monoclinic Nb3 Se10 V1 (Pm) / r2SCAN / volume 28 Å³/atom
Sr2Ti2As2OF2 (I4/mmm) / SevenNet-0 (machine-learned potential) / volume 18 Å³/atom
monoclinic Cd3 S2 Te1 (Cm) / PET-OMat-S (machine-learned potential) / volume 29 Å³/atom
trigonal O6 Ru1 Sr1 Te1 (P312) / SevenNet-l3i5 (machine-learned potential) / volume 15 Å³/atom
tetragonal Mo1 Nb3 W4 (I4/mmm) / r2SCAN / volume 17 Å³/atom
tetragonal Bi2 Cd1 Li2 Mg1 (P-4m2) / HSE06 / volume 26 Å³/atom
hexagonal Br3 Rb1 Ta1 (P63/mmc) / PET-OMat-S (machine-learned potential) / volume 32 Å³/atom
tetragonal As1 In1 S4 (I-4) / SCAN+rVV10 / volume 25 Å³/atom
tetragonal Al1 Au2 Ga1 Y1 (P4/nmm), -0.8% isotropic strain within the (001) plane / PBEsol / volume 19 Å³/atom
B20 cobalt monosilicide, -1.5% isotropic strain within the (110) plane / N12 / volume 11 Å³/atom
trigonal Mo2 S7 Ta2 Te1 (P3m1), uniaxially strained by -0.5% along [1-100] / r2SCAN+D3(BJ) / volume 19 Å³/atom
hexagonal Al3 Co2 W3 (P-62m), +1.2% isotropic strain within the (11-20) plane / EAM (force field) (remark: doubtful: the cells may differ in a second way, such as a distortion that only some of them made, so their differences needn't come from the stated change) / volume 16 Å³/atom
trigonal Ge1 Si1 Ta1 (P3112) / PET-OMAD-S (machine-learned potential) / volume 15 Å³/atom
orthorhombic Re1 S6 Se2 Ta3 (Imm2), +3% isotropic strain within the (010) plane / rVV10 / volume 21 Å³/atom
orthorhombic Cu1 Ir1 Ni1 (Imma), P = 4.5 GPa / PET-OMat-S (machine-learned potential) / volume 12 Å³/atom
monoclinic As1 In4 N2 P1 (Pm) / r2SCAN / volume 21 Å³/atom
CuCd2GaS4 (I-42m), -1% uniaxial strain along [001] / r2SCAN / volume 22 Å³/atom
rhombohedral N6 Sc8 Zr1 (R-3), P = 3 GPa / r2SCAN / volume 14 Å³/atom
triclinic C4 F2 O2 Tl1 (P-1), uniaxially strained by +0.75% along [010] / PBEsol / volume 14 Å³/atom [measured: unstrained C4 F2 O2 Tl1 (P-1): volume 13.59 Å³/atom (293 K, diffraction)]
tetragonal Ba1 Co1 Sn3 (I4mm) / r2SCAN / volume 25 Å³/atom
rhombohedral Gd1 In2 Mg1 Pd4 (R-3m) / PBEsol / volume 18 Å³/atom
VIrRhCo (Pmmm), at 8 GPa / SevenNet-l3i5 (machine-learned potential) / volume 13 Å³/atom
rhombohedral Au1 Ni1 Pt2 Sc4 (R-3m), P = 8 GPa / PET-OMAD-S (machine-learned potential) / volume 16 Å³/atom
monoclinic Mo8 Nb1 W2 (C2/m), -0.8% isotropic strain within the (010) plane / PBEsol / volume 15 Å³/atom